At the hybrid DFT (HSE06) level, lead zirconate in Imma, no. 74 shows a calculated widest gap near the Fermi level of 3.154 eV and a calculated gap between filled and empty levels of 3.154 eV. At the hybrid DFT (HSE06) level, a substitutional Ir impurity at the Sb site in Y3SbO7 in Cmcm, no. 63 (1 in 4) shows a calculated widest gap near the Fermi level of 2.217 eV, a calculated gap between filled and empty levels of 1.781 eV, a net spin moment of the cell of 2 μB and a largest spin moment on one atom of 1.104 μB. At the TM level, Al15Cd4GeAs16S4 in R3m, no. 160 (remark: doubtful: the moment doesn't fit the electron count, so bands are partly filled on this k-mesh) shows a calculated widest gap near the Fermi level of 0.806 eV and a calculated gap between filled and empty levels of 0.000 eV. According to hybrid DFT (HSE06), a substitutional Re impurity at the Zn site in IGZO in R3m, no. 160 (1 in 4) has a calculated widest gap near the Fermi level of 2.784 eV and a calculated gap between filled and empty levels of 0.000 eV. In the lab, undoped InGaZnO4 (phase not stated) shows a band gap of 3.4 eV. According to DFT (PBEsol), MgCd6Se3Te4 in R3m has a calculated widest gap near the Fermi level of 0.275 eV and a calculated gap between filled and empty levels of 0.275 eV. At the hybrid DFT (HSE06) level, Te substituting for Se (site 3 of 6) in LiGeSe2 in P-1 (1 in 24) shows a calculated widest gap near the Fermi level of 1.800 eV and a calculated gap between filled and empty levels of 1.800 eV. Measurements on undoped LiGeSe2 (P-1) find a band gap of 2.08 eV (UV-visible-NIR diffuse reflectance). At the DFT (PBEsol) level, a substitutional Sr impurity at the Y site (6-fold site) in X2-yttrium orthosilicate in C2/c, no. 15 (1 in 8) shows a calculated widest gap near the Fermi level of 4.184 eV and a calculated gap between filled and empty levels of 0.550 eV. In the lab, undoped Y2SiO5 (C2/c) shows an optical gap of 6.69 eV (8 K). At the GW (G0W0 from r2SCAN) level, a substitutional Cu impurity at the Pd site (site 2 of 2) in Pd3CaBa2O6 in Fmmm, no. 69 (1 in 6) shows a calculated widest gap near the Fermi level of 2.666 eV and a calculated gap between filled and empty levels of 2.666 eV. At the evGW0@r2SCAN level, TiYSi2O7 in C2, no. 5 (remark: doubtful) shows a calculated widest gap near the Fermi level of 4.045 eV. According to MN12-SX, Al2GaP3 in P63mc, no. 186 has a calculated widest gap near the Fermi level of 2.188 eV and a calculated gap between filled and empty levels of 2.188 eV. At the GFN1-xTB (tight binding) level, neutral S on the W site (next to 4 S and 2 Se) in W2S3Se in Pc, no. 7 (48-atom cell) (remark: doubtful: it relaxed to a cell whose proportions differ from the given one's by over 8%) shows a calculated widest gap near the Fermi level of 0.595 eV and a calculated gap between filled and empty levels of 0.548 eV. At the hybrid DFT (HSE06) level, KAgCO3 in Pcca shows a calculated widest gap near the Fermi level of 3.800 eV and a calculated gap between filled and empty levels of 3.800 eV. According to GW (G0W0 from HSE06), a neutral Si-on-Ge antisite (site 5 of 5) in Ge5Si3 in Pm (32-atom cell) has a calculated widest gap near the Fermi level of 0.843 eV and a calculated gap between filled and empty levels of 0.843 eV. At the hybrid DFT (HSE06) level, a neutral N vacancy (site 2 of 4) in Sc4Y3N7 in Immm, no. 71 (28-atom cell) shows a calculated widest gap near the Fermi level of 1.022 eV and a calculated gap between filled and empty levels of 0.000 eV. According to hybrid DFT (HSE06), a substitutional S impurity at the As site in K2SiAs2 in Ibam, no. 72 (1 in 12) has a calculated widest gap near the Fermi level of 1.667 eV and a calculated gap between filled and empty levels of 0.000 eV. According to PBEsol+D3(BJ), MgCsH3 in R-3m, no. 166 has a calculated widest gap near the Fermi level of 2.472 eV and a calculated gap between filled and empty levels of 2.472 eV. According to DSH, a substitutional Pt impurity at the Ta site in baddeleyite-type TaNO (1 in 8) has a calculated widest gap near the Fermi level of 2.144 eV, a calculated gap between filled and empty levels of 2.144 eV, a net spin moment of the cell of 1 μB and a largest spin moment on one atom of 0.644 μB. Experiment gives undoped TaNO (P21/c) a band gap of 2.5 eV (approximate value). According to DD-r2SCANH, a substitutional S impurity at the O site (next to 2 Cr, 1 Sc and 1 Zn) in CrZnScO4 in Imma, no. 74 (1 in 16) has a calculated widest gap near the Fermi level of 4.587 eV, a calculated gap between filled and empty levels of 4.587 eV, a net spin moment of the cell of 0.000 μB and a largest spin moment on one atom of 2.571 μB. According to DD-r2SCANH+SOC, BeCd4Te5 in Cm has a calculated widest gap near the Fermi level of 1.894 eV and a calculated gap between filled and empty levels of 1.894 eV. At the r2SCAN+D3(BJ) level, alpha-arsenic telluride in C2/m, no. 12 shows a calculated widest gap near the Fermi level of 0.535 eV and a calculated gap between filled and empty levels of 0.535 eV. Experimentally, As2Te3 (C2/m) has a band gap of 1.0 eV (298 K). According to DFT (r2SCAN), a substitutional Ag impurity at the Mg site (site 1 of 2) in HgMg2Te3 in Cc, no. 9 (25% Ag) has a calculated widest gap near the Fermi level of 1.282 eV and a calculated gap between filled and empty levels of 0.000 eV. At the OFR2 level, a substitutional Sb impurity at the Al site in aluminum nitride in Fm-3m, no. 225 (1 in 27) shows a calculated widest gap near the Fermi level of 2.574 eV and a calculated gap between filled and empty levels of 2.574 eV. When undoped AlN (2H, P63mc) is measured, the band gap is 6.2 eV (300 K). At the DFT (r2SCAN) level, a neutral Cr vacancy in xieite (iron chromite) (42-atom cell) (remark: doubtful: the moment doesn't fit the electron count, so bands are partly filled on this k-mesh) shows a calculated widest gap near the Fermi level of 0.341 eV and a calculated gap between filled and empty levels of 0.000 eV. When undoped FeCr2O4 (Fddd) is measured, the band gap is 2.5 eV (single crystal, 10 K, optical conductivity onset from reflectivity). According to rVV10, In substituting for Mg (site 2 of 2) in Mg3Zn5O8 in Fmm2 (1 in 6) has a calculated widest gap near the Fermi level of 0.865 eV and a calculated gap between filled and empty levels of 0.000 eV. According to hybrid DFT (HSE06), O substituting for N (next to 1 In, 3 Sc and 2 Y) in Y2Sc3In3N8 in Cmm2 (1 in 16) has a calculated widest gap near the Fermi level of 2.317 eV and a calculated gap between filled and empty levels of 0.000 eV. According to hybrid DFT (HSE06), Cd5ZnS5Se in R3 has a calculated widest gap near the Fermi level of 2.149 eV and a calculated gap between filled and empty levels of 2.149 eV. According to hybrid DFT (HSE06), a substitutional N impurity at the O site (site 3 of 4) in ZnMg5O6 in Pmmm, no. 47 (1 in 24) has a calculated widest gap near the Fermi level of 3.112 eV, a calculated gap between filled and empty levels of 1.832 eV, a net spin moment of the cell of 1 μB and a largest spin moment on one atom of 0.411 μB. According to hybrid DFT (HSE06), a substitutional S impurity at the O site in ZnSrC2O6 in R-3, no. 148 (16.7% S) has a calculated widest gap near the Fermi level of 4.530 eV and a calculated gap between filled and empty levels of 4.530 eV. According to DFT (r2SCAN), Cl substituting for S (site 2 of 3) in Ag2HgSnS4 in Pmn21 (1 in 16) has a calculated widest gap near the Fermi level of 0.302 eV and a calculated gap between filled and empty levels of 0.000 eV. When undoped Ag2HgSnS4 (wurtzite-stannite, Pmn21) is measured, the band gap is 1.32 eV. At the vdW-DF-C09 level, neutral P on the As site in AlB2PAs2 in Imm2, no. 44 (30-atom cell) shows a calculated widest gap near the Fermi level of 0.706 eV and a calculated gap between filled and empty levels of 0.706 eV. According to hybrid DFT (HSE06), α-magnesium sesquicarbide has a calculated widest gap near the Fermi level of 2.440 eV and a calculated gap between filled and empty levels of 2.440 eV. At the hybrid DFT (HSE06) level, a substitutional Zn impurity at the As site in cadmium diarsenide in I4122, no. 98 (1 in 16) shows a calculated widest gap near the Fermi level of 0.768 eV and a calculated gap between filled and empty levels of 0.000 eV. Measurements on undoped CdAs2 (tetragonal, I4122) find a band gap of 1.0 eV.